Simulation summary

| formula | space group | case | theory | remark | result | experimental value |
|---|---|---|---|---|---|---|
| KIn₂CSb | P4mm, No. 99 | +3% biaxial strain in the (001) plane, other dimensions held | PBE | doubtful | E_strained − E_unstrained 13.63 meV per atom | - |
| BiSbSeTe₂ | C2/m, No. 12 | +3% biaxial strain in the (100) plane | optB88-vdW | - | theoretical energy band gap 0.00 eV | - |
| Y2Sc3N5 | I4/mmm | - | PBEsol | - | lattice parameter a 3.294 Å; c 23.09 Å; density ρ 5.072 g/cm^3; average nearest-neighbour interatomic distance 2.238 Å | - |
| CdMnSSe | Cm, No. 8 | +3.6% shear strain between [010] and [001] | WC | - | maximum spin magnetic moment on a single atom 4.000 Bohr magnetons | - |
| ordered Al₁.₅Ga₀.₅O₃ | Cm, No. 8 | -1.5% biaxial strain in the (010) plane | PBE+D3(BJ) | - | effective mass of electrons 0.37 m_e | - |
| orthorhombic barium metaplumbate | - | - | r²SCAN | - | lattice parameter a 6.053 Å; b 8.547 Å; c 6.128 Å; density ρ 8.224 g/cm^3; average nearest-neighbour interatomic distance 2.278 Å; minimum first-shell distance around O 2.175 Å | a = 6.02, b = 6.063, c = 8.501 Å (orthorhombic distorted perovskite, ceramic, 300 K, Ibmm setting, X-ray powder diffraction, on the paper's own axes); BaPbO3 (perovskite, Pm-3m): density 8.3 g/cm³ |
| In2NP | P-4m2 | on the lattice of In2NAs | PBEsol | - | theoretical energy band gap 0.00 eV | - |
| CoAgAl2 | P4/mmm | +2% uniaxial strain along [001], other dimensions held | r²SCAN | - | D(E) averaged from about 0.2 eV below to about 0.2 eV above EF 0.232 states/eV per atom; average band velocity magnitude at EF 8.569 10⁵ m/s; spin polarization near the Fermi level 20.07 %; maximum spin magnetic moment on a single atom 0.763 Bohr magnetons | - |